Computed values

As measured, Si0.7Ge0.3 (alloy, amorphous) has an optical gap of 1.55 eV (film, hydrogenated (a-Si1-xGex:H), glow discharge). We ran PBEsol on As substituting for Ge (site 1 of 3) in Ge3Si7 (space group Imm2) (6.67% As) and found that its theoretical width of the largest electronic gap close to EF is 0.382 eV and its theoretical E_LUMO − E_HOMO is 0.000 eV.
When Al substituting for Zn in ZnSb2O4 (space group P42/mbc) (1 in 4) is calculated with PBE, the theoretical width of the largest electronic gap close to EF is 2.212 eV and the theoretical E_LUMO − E_HOMO is 0.000 eV.
We ran HSE03 on a neutral S-site vacancy in ordered WS₀.₅Se₁.₅ (space group P3m1) (24 atoms per supercell) and found that its theoretical width of the largest electronic gap close to EF is 0.734 eV and its theoretical E_LUMO − E_HOMO is 0.734 eV.
In experiments on undoped ScPdSb (F-43m), the band gap is 0.23 eV. We ran HSE06 on Ti substituting for Sc in half-Heusler ScPdSb (space group F4̄3m) (substituted fraction x = 1/8) (remark: doubtful) and found that its theoretical width of the largest electronic gap close to EF is 0.251 eV, its total spin moment ms of the cell is 0.500 μB and its largest local magnetic moment (spin contribution) is 0.464 μB.